| Crystal | Space group | System | lab value | Method | Remark | Result |
|---|---|---|---|---|---|---|
| BaMgS2O8 | R-3 | - | - | MACE-MPA-0 (machine-learned potential) | - | energy of formation -2.26 eV per atom |
| Al2SnSe | I-42d | - | - | HSE03 | - | volume 26.9 Å³ per atom |
| LaPdGeN | P4/nmm | (100) surface, 5.9 Å film | - | HSE06 | - | calculated band gap 0.00 eV |
| VIr3 | Pm-3m | In dopant on an Ir site, 1 out of 24 | - | MACE-MPA-0 (machine-learned potential) | - | substitution energy 1.43 eV |
| Co3Sn4 | R-3m | - | - | r²SCAN | - | energy of formation 0.14 eV per atom |
| Ca2Pd3Sb2 | C2/m | neutral antisite Sb on the Ca sublattice, 28 atoms/cell | - | r²SCAN | - | mean outward shift of the defect site's first shell of neighbours 0.031 Å; largest shift of a host atom 0.322 Å |
| AuCu2Sn3 (11-20) | R-3 | 7.3 Å thick film | - | HSEsol | - | calculated band gap 0.00 eV |
| NiAgCu4 | P-3m1 | (10-10) surface, 9.0 Å film | - | PBEsol | - | surface energy 1.58 J/m² |
| BaCuSeF | P4/nmm | S substituting for F, 1 in 8 | undoped BaCuSeF (P4/nmm): optical gap 3.0 eV (at about 300 K) | HSE06 | - | calculated widest gap near the Fermi level 2.546 eV; calculated gap between filled and empty levels 0.000 eV |
| CuCd6InO8 | P-42m | Na dopant on a Cd site (site 3 of 3), 1 out of 12 | - | PBEsol+DMFT | - | largest lasting moment of a d shell in the paramagnet 0.952 μB; largest instantaneous moment of a d shell 0.984 μB |
| Sr5Bi3O | Fmmm | - | - | HSE06 | - | density of states within about 0.4 eV of the Fermi level 0.113 states/eV per atom |
| CrCo5 | - | (100)-oriented slab, parent-cubic {110} orientation, thickness of about 7 Å, with replacement of the outermost cobalt by iron | - | r²SCAN | doubtful | net moment 1.33 μB per atom |
| MnRe3Au4Ga8 | Fmm2 | - | - | MACE-MPA-0 (machine-learned potential) | - | volume 16.3 Å³ per atom |
| MoCr4 | I4/m | (110) surface, 9.1 Å film | - | r²SCAN | - | surface energy 3.65 J/m² |
| ZrSnS4 | P21 | - | - | r²SCAN | - | lattice constant a 6.356 Å; lattice constant b 6.098 Å; lattice constant c 6.870 Å |
| TaWS2Se2 | - | Br dopant on a Se site (next to 1 Ta and 2 W) in a sheet, 1 out of 12 | - | r²SCAN | doubtful | work function 5.81 eV |
| CrIrGa2 (110) | Fm-3m | 4.3 Å thick film | - | PBEsol+SOC | - | surface energy 1.53 J/m² |
| NbNO | I41md | - | NbNO (P21/c): volume 10.65 Å³/atom (diffraction) | SevenNet-l3i5 (machine-learned potential) | - | volume 13.6 Å³ per atom |
| Zr2Si | I4/mcm | - | - | HSEsol | - | density of states within about 0.4 eV of the Fermi level 0.378 states/eV per atom |
| ZrGaAl2 | I4/mmm | - | - | r²SCAN | - | density of states within about 0.4 eV of the Fermi level 0.304 states/eV per atom |
| SrAuP | P-6m2 | Ba dopant on a Sr site (site 1 of 2), 1 out of 12 | - | PBEsol | - | density of states within about 0.4 eV of the Fermi level 0.206 states/eV per atom |
| CdSiP2 | I-42d | Sb substituting for Cd, 1 in 8 | - | r²SCAN | doubtful | substitution energy 2.83 eV |
| LaYCu2O4 | P-3m1 | - | - | HSE06 | - | calculated band gap 3.90 eV |
| Li2ZnGeS4 | Pc | Sb dopant on a Ge site, 1 out of 4 | - | r²SCAN | - | lattice constant a 6.303 Å; lattice constant b 6.623 Å; lattice constant c 10.03 Å; mean distance from the doped site to its 4 nearest neighbours 2.489 Å; change in volume per atom 2.442 % |
| selenium | C2221 | - | Se (trigonal, P3121): hole mass 1.4 m_e (density-of-states) | HSE03 | - | hole mass (harmonic mean over directions) 0.838 m_e |
| ScNi2Si | P63/mmc | - | - | BEEF-vdW | - | density of states within about 0.4 eV of the Fermi level 0.534 states/eV per atom |
| Ru3RhPt2 | P3m1 | (11-20) surface, 6.8 Å film | - | PBEsol | - | density of states within about 0.2 eV of the Fermi level 1.438 states/eV per atom |
| BaCu2InSeS3 | Cm | - | - | N12 | - | energy of formation -0.67 eV per atom |
| CaMgLa2 | P4mm | - | - | MACE-MPA-0 (machine-learned potential) | - | elastic constant C44 26.23 GPa; Poisson's ratio (Hill average) 0.212; longitudinal speed of sound in a polycrystal 3.477 km/s; transverse speed of sound in a polycrystal 2.101 km/s; elastic Debye temperature 211.6 K |
| MgTi2Ga2 (100) | P4/mbm | 3.5 Å thick film | - | PBEsol | - | density of states within about 0.2 eV of the Fermi level 1.706 states/eV per atom |
| Au7Ag3 | C2/m | Cd dopant on an Ag site (next to 2 Ag and 10 Au), 6.67% Cd doping | - | r²SCAN | - | density of states within about 0.4 eV of the Fermi level 0.251 states/eV per atom |
| ZnSnSi2O7 | C2/c | Cd dopant on a Zn site, 1 out of 4 | - | LDA | - | calculated widest gap near the Fermi level 2.748 eV; calculated gap between filled and empty levels 2.748 eV |